Computed values

At the rev-vdW-DF2 level, COSe (R3m) (at 2 GPa) shows a volume of 19 Å³ per atom.

Experimentally, MnCo2Si (Fm-3m) has a = 5.65 Å (L2_1 Heusler). According to GGA-PBEsol, Heusler MnCo2Si (Fm-3m) has a lattice constant a of 5.558 Å, a density of 7.771 g/cm³, a mean distance to the nearest neighbour of 2.407 Å, a shortest distance from Si to its first shell of neighbours of 2.407 Å and a longest distance from Si to its first shell of neighbours of 2.407 Å.

At the TPSS level, Ti6C3N2 (C2/m) (-3% biaxial strain in the (010) plane) shows a density of states within about 0.4 eV of the Fermi level of 0.341 states/eV per atom.

At the HSE12s level, PuNi3 (Pm-3m) (remark: doubtful) shows a density of states within about 0.2 eV of the Fermi level of 1.313 states/eV per atom, a spin polarisation near the Fermi level of 89.08 % and a largest spin moment on one atom of 4.638 μB.

At the GGA-PBEsol level, CGe13Si2 (P3m1) shows a volume of 21 Å³ per atom.

According to PBEsol+SOC, FeNi5Al (P4/mmm) (remark: not the ground state) has a density of states within about 0.4 eV of the Fermi level of 1.203 states/eV per atom, a largest spin moment on one atom of 2.688 μB and a largest orbital moment on one atom, in size of 0.064 μB.

At the LDA level, AgZnIn2 (R-3m) (+2.4% biaxial strain in the (0001) plane, other dimensions held) shows a calculated band gap of 0.0 eV.

According to GAM, ZnWO4 (P2/c) (+2% biaxial strain in the (010) plane) (remark: doubtful) has a hole mass (harmonic mean over directions) of 2.142 m_e.

At the GGA-PBEsol level, LiLa2NbO6 (P21/c) shows an electron effective mass of 2.05 electron masses.

According to r²SCAN, Sn2PbCdSe4 (Cmmm) has a density of 6.795 g/cm³, a mean distance to the nearest neighbour of 2.941 Å, a lattice constant a of 8.453 Å, a lattice constant b of 11.96 Å, a lattice constant c of 4.220 Å and a mean distance from the Se site to its 6 nearest neighbours of 2.989 Å.

According to HSE, SrMnWO6 (P312) has a calculated band gap of 3.8 eV.

According to GW (G₀W₀@HSE06), Ca2BiI (R-3m) has a calculated smallest direct gap of 2.021 eV.

At the r²SCAN+D3(BJ) level, C22H14N2 (P2_1/c) (at 4.5 GPa) (remark: without LO-TO splitting) shows a highest zone-center phonon of 3553 cm⁻¹.

At the LDA level, MoWIr6Ge8 (R3) shows a density of states within about 0.4 eV of the Fermi level of 0.490 states/eV per atom.

According to OFR2, NbW8 (I4/mmm) (+3% biaxial strain in the (001) plane, other dimensions held) has a density of states within about 0.2 eV of the Fermi level of 0.409 states/eV per atom.

At the PET-OMat-S (machine-learned potential) level, Nb3Se4 (P6_3/m) shows a shear modulus (Hill average) of 42.58 GPa, a Young's modulus (Hill average) of 107.1 GPa, an elastic constant C11 of 111.2 GPa, an elastic constant C12 of 41.02 GPa, an elastic constant C13 of 54.49 GPa and an elastic constant C33 of 152.0 GPa.

At the HSE level, Cu6Sn (R-3m) (on the lattice of Cu6Ge) shows a density of states within about 0.2 eV of the Fermi level of 0.210 states/eV per atom.

In the lab, unstrained TiRuSi (Ima2) shows a volume of 14.16 Å³/atom (diffraction). According to GGA-PBEsol, TiRuSi (Pnma) (-1% uniaxial strain along [010]) has a volume of 14 Å³ per atom.

When unstrained C4H5NO4S (P-1) is measured, the volume is 10.29 Å³/atom (150 K, diffraction). At the rVV10 level, C4H5NO4S (P-1) (+4.5% biaxial strain in the (001) plane) shows a volume of 10 Å³ per atom.

At the PBEsol+SOC level, MoRu5Si4 (P4/mmm) shows a density of states within about 0.2 eV of the Fermi level of 0.310 states/eV per atom.

According to r²SCAN, Al3GaP4S12Se4 (P1) (+1% biaxial strain in the (001) plane, other dimensions held) has a mean distance to the nearest neighbour of 2.118 Å, a shortest distance from Al to its first shell of neighbours of 2.276 Å and a longest distance from Al to its first shell of neighbours of 2.401 Å.

At the LDA level, Sn2W2S3Se5 (P3m1) shows a density of states within about 0.4 eV of the Fermi level of 0.327 states/eV per atom.

At the PET-OMat-S (machine-learned potential) level, Ti5In4Ga (P4/mmm) (-1.5% uniaxial strain along [110]) shows an energy relative to the unstrained cell of 1.150 meV/atom and a uniaxial stress, positive in tension of -1.213 GPa.

At the EAM (force field) level, FeCo3Ni3 (Cm) shows a lowest optical phonon at the zone centre (negative if imaginary) of 104.5 cm⁻¹.

According to r²SCAN, Ga2Sb4N3P3 (P3m1) has a density of states within about 0.4 eV of the Fermi level of 0.348 states/eV per atom.

At the optB88-vdW level, Fr3YLu2S6 (C2/m) (at 2 GPa) shows a calculated smallest direct gap of 2.362 eV.

According to GGA-PBEsol, Ta2W3Mo2 (R-3m) (+1% biaxial strain in the (0001) plane) has a volume of 16 Å³ per atom.

According to HSE, ZnBiAsO5 (P-1) has a formation energy of -1.4 eV per atom.

According to LDA, TlLiIrCl6 (P312) has a calculated band gap of 0.0 eV.

At the PET-OMAD-S (machine-learned potential) level, HfPd4In3 (R-3m) shows a formation energy of -0.6 eV per atom.

At the HSE level, PdTlSe (C2/m) (remark: doubtful: it includes the strain energy of another functional's geometry) shows a formation energy of -0.5 eV per atom.

At the HSE level, ScPt2Al (Fm-3m) shows a density of states within about 0.2 eV of the Fermi level of 0.336 states/eV per atom and a mean Fermi velocity of 9.291 10⁵ m/s.